Computed values

GW (G0W0 from PBE) run on cubic lanthanum aluminate, under biaxial strain of -1.5% in the (001) plane finished: computed VBM–CBM gap = 4.37 eV [measured: unstrained LaAlO3 (amorphous): band gap = 5.6 eV]
SCAN run on RbMn2AsSe (space group I-4m2) (remark: not the ground state) finished: computed VBM–CBM gap = 0.00 eV
PBEsol+U run on CdZnSSe (space group P3m1) finished: computed VBM–CBM gap = 0.58 eV [measured: Cd0.5Zn0.5S0.5Se0.5 (wurtzite, P63mc): band gap = 2.45 eV (film, 300 K, optical transmission)]
optB86b-vdW run on ordered Hf0.5Ti0.5N (space group P3m1) finished: computed VBM–CBM gap = 0.00 eV
GGA-PBEsol run on CoNiAl (space group P3m1), under biaxial strain of -2.25% in the (10-10) plane finished: computed VBM–CBM gap = 0.00 eV
WC run on KNbSe3 (space group R3m) (remark: doubtful: the gap is so narrow that the bands may be crossed or inverted) finished: computed VBM–CBM gap = 0.13 eV
HSE06@PBE run on stannous sulfate, 2D sheet, biaxial in-plane strain ε = +0.5% finished: computed VBM–CBM gap = 5.52 eV
r²SCAN run on WMoSeTe3 (space group P3m1) finished: computed VBM–CBM gap = 0.71 eV
optB86b-vdW run on indium monosulfide (space group Fm-3m) finished: computed VBM–CBM gap = 0.00 eV [measured: InS (orthorhombic, Pnnm): band gap = 1.9 eV]
GW (G0W0 from PBE) run on ordered Ga0.25Al0.75N (space group P-43m), under biaxial strain of -2% in the (001) plane finished: computed VBM–CBM gap = 4.59 eV [measured: Ga0.25Al0.75N (alloy, wurtzite, P63mc): band gap = 5.25 eV (film, 300 K, deep-UV photoluminescence)]
PBEsol0 run on titanium dioxide-II (space group Pbcn) finished: computed VBM–CBM gap = 4.81 eV [measured: TiO2 (Pbcn): optical gap = 3.18 eV (nanostructure, roughly, taken as an indirect gap, at an unstated temperature, by EELS and diffuse reflectance, on a nanocrystalline powder)]
LDA run on ordered Ga0.5In0.5Sb (space group P3m1), under biaxial strain of -1% in the (0001) plane finished: computed VBM–CBM gap = 0.00 eV [measured: unstrained Ga0.5In0.5Sb (alloy, F-43m): band gap = 0.34 eV]
GGA-PBE run on Ti2Ta2NbRu5 (space group P4/mmm) finished: computed VBM–CBM gap = 0.00 eV
GW (G0W0 from PBE) run on MgScGaO4 (space group R3m) finished: computed VBM–CBM gap = 4.84 eV
HSE06 run on PtMoS2Te2 (space group P3m1) finished: computed VBM–CBM gap = 0.00 eV
HSEsol run on La2FeScO6 (space group P4/mmm) finished: computed VBM–CBM gap = 0.00 eV
HSE06@PBE run on Al8Te3Se3S2 (space group P3m1) finished: computed VBM–CBM gap = 1.29 eV
HSE06@PBE run on Sr4AsNbO8 (space group C2/m) finished: computed VBM–CBM gap = 1.26 eV
GW (G0W0 from PBEsol) run on Ba2HfO4 (space group I4/mmm) finished: computed VBM–CBM gap = 4.78 eV
PW91 run on Sc3InN4 (space group C2/m), C2/m order with 42% unlike pairs finished: computed VBM–CBM gap = 0.97 eV
WC run on PbGeCl4 (space group R-3m) finished: computed VBM–CBM gap = 2.85 eV
GGA-PBEsol run on Ga4PAs2Sb (space group I-42m) finished: computed VBM–CBM gap = 0.46 eV
GGA-PBEsol run on hafnium silicate (space group Fmmm), under biaxial strain of +2.4% in the (100) plane finished: computed VBM–CBM gap = 3.96 eV [measured: unstrained HfSiO4 (amorphous): band gap = 6.0 eV]
WC run on ordered Si0.5Ge0.5O2 (space group Cmmm), +3% [001] uniaxial strain finished: computed VBM–CBM gap = 2.31 eV
HSE06@PBE run on CaMgOS (space group P21/m), Pm order with 50% unlike pairs finished: computed VBM–CBM gap = 3.35 eV
PBE+SOC run on Zr2N2S (space group P63/mmc) finished: computed VBM–CBM gap = 0.61 eV [measured: Zr2N2S (P63/mmc): optical gap = 2.9 eV (film, nanostructure, 99 nm, ellipsometry)]
PBE0@PBE run on yttrium oxide (space group P42/mcm) finished: computed VBM–CBM gap = 2.78 eV [measured: Y2O3 (cubic, Ia-3): band gap = 5.6 eV]
GGA-PBEsol run on Li2FeCoO4 (space group R-3m) finished: computed VBM–CBM gap = 0.00 eV
WC run on CdZnSe2 (space group P3m1), +1% biaxial strain in the (0001) plane finished: computed VBM–CBM gap = 0.79 eV [measured: unstrained CdZnSe2 (alloy, F-43m): band gap = 2.1 eV (experimental value quoted from Adachi's 2009 compilation)]
GGA-PBE run on lanthanum scandate (space group C2/m) finished: computed VBM–CBM gap = 3.73 eV [measured: LaScO3 (Pnma): band gap = 6.0 eV (onset of optical conductivity)]
PBE+D3(BJ) run on hexagonal Sb2Te, under biaxial strain of +0.5% in the (0001) plane finished: computed VBM–CBM gap = 0.00 eV
HSE03 run on Mg2ZnO3 (space group P-3m1) finished: computed VBM–CBM gap = 4.65 eV